DFT results

DFT-r2SCAN gives Sr3InO (Pm-3m) a calculated band-gap energy of 0.0 eV.
As measured, MgZn2O3 (alloy, P63mc) has a band gap of 3.99 eV (film, optical transmission). DFT-HSE06 gives MgZn2O3 (Imm2) a calculated band-gap energy of 3.2 eV.
DFT-r2SCAN gives K2ZnGeO4 (Pca21) a calculated band-gap energy of 3.6 eV.
DFT-HSE06 predicts that Cu16Mg7MnSn8Te32 (I-42m) has a calculated band-gap energy of 0.9 eV.
DFT-HSE06 gives Pb3TiO5 (P2_1/m) a calculated band-gap energy of 2.8 eV.
DFT-r2SCAN predicts that BaSrCeBiO6 (P-1) has a calculated band-gap energy of 0.7 eV.
DFT-HSE06 predicts that Al3O3N (R-3m) has a calculated band-gap energy of 5.9 eV.
DFT-HSE06 gives Gd3VO6 (Cmc2_1) a calculated band-gap energy of 3.0 eV.
r2SCANh gives SrCa7Zn8O16 (Cm) a calculated band-gap energy of 3.6 eV.
DFT-r2SCAN gives Sc15IrGe32 (Cm) a calculated band-gap energy of 0.0 eV.
Experiment gives HfSiO4 (amorphous) a band gap of 6.0 eV. DD-RSH-CAM with spin-orbit coupling predicts that zircon-type HfSiO4 has a calculated band-gap energy of 9.0 eV.
DFT-HSE06 gives Ba24PoTe15O72 (P3m1) a calculated band-gap energy of 3.4 eV.
DFT-r2SCAN predicts that dolomite-type MgSn(BO3)2 has a calculated band-gap energy of 4.7 eV.
r2SCANh predicts that BaSnO2 (Pbcm) has a calculated band-gap energy of 1.4 eV.
HSEsol gives In6WO12 (R-3) a calculated band-gap energy of 3.8 eV.
G0W0 with spin-orbit coupling predicts that SrMg2As2 (P-3m1) has a calculated band-gap energy of 2.4 eV.
DD-r2SCANH with spin-orbit coupling predicts that In3AlO6 (R-3) has a calculated band-gap energy of 4.5 eV.
optB86b-vdW predicts that DyBr2Cl (C2/m) (remark: 4f levels left out) has a calculated band-gap energy of 3.8 eV.
DD-r2SCANH with spin-orbit coupling gives HfGeO4 (I4_1/amd) a calculated band-gap energy of 7.5 eV.
r2SCAN+rVV10 gives Ca2ScO3 (Immm) a calculated band-gap energy of 0.0 eV.
DFT-HSE06 predicts that Ca16ON8F7 (P-1) has a calculated band-gap energy of 0.9 eV.
DFT-HSE06 gives SrTm2S4 (Pnma) (remark: 4f levels left out) a calculated band-gap energy of 2.7 eV.
DFT-HSE06 predicts that ThHf3N5 (Cmcm) has a calculated band-gap energy of 0.0 eV.
DD-r2SCANH with spin-orbit coupling gives Ba4HfTi3O12 (I4mm) a calculated band-gap energy of 4.1 eV.
DD-RSH-CAM with spin-orbit coupling gives MgCd2Te3 (Cc) a calculated band-gap energy of 2.4 eV.
DFT-HSE06 predicts that Na2NbI6 (P321) has a calculated band-gap energy of 1.1 eV.
DFT-HSE06 predicts that BaCa2Cl6 (P-31m) has a calculated band-gap energy of 7.0 eV.
DFT-HSE06 gives CdBe2Te3 (Cc) a calculated band-gap energy of 2.7 eV.
HSE06+D3 predicts that Ag3SbSe4 (I-42m) has a calculated band-gap energy of 0.6 eV.
DD-r2SCANH with spin-orbit coupling predicts that Mg2VO4Br (Pbcm) has a calculated band-gap energy of 5.4 eV.
DFT-HSE06 predicts that Al7BN8 (Cm) has a calculated band-gap energy of 5.1 eV.
DFT-r2SCAN gives RbAlSiO4 (Pnma) (non-spin-polarized) a calculated band-gap energy of 5.0 eV.